Formula, Space group, Case, Theory, Remark, Calculated bandgap [eV], expt.
Al2CaF2O8Si2Sr, C2, -, GW (G0W0 from r²SCAN), -, 8.2, -
GeSi7, Cm, "(001) biaxial strain, ε = -2.4%", HSE06, -, 0.8, -
AgSe2Y, P3m1, -, r²SCANh, -, 2.6, -
Cs2KRbAu4Se4, Imm2, +2% uniaxial strain along [100], HISS, -, 2.9, -
AlBP2, R3m, 4 GPa, LDA, -, 0.4, -
t-Se, -, "(10-10) biaxial strain, ε = -2%", HSE06+D3(BJ), -, 1.7, "unstrained Se (hexagonal, P3121): band gap 1.74 eV (300 K)"
CdO4Zn3, P-4m2, -, N12-SX, -, 1.9, "CdO4Zn3 (alloy, P63mc): band gap 2.46 eV (film, near-band-edge luminescence)"
Cs3La3STe5, Cm, -, HSE06, -, 2.4, -
AuGaTi, F-43m, -, MS2, -, 0.6, -
Pb5S2Se2Te, R3m, +2% uniaxial strain along [0001], HISS, -, 1.0, -
Cu2MnSnSSe3, Cm, -, HSE06, doubtful, 0.9, -
Cd2S2SeZn, Imm2, -, PBEsol+U, -, 1.2, -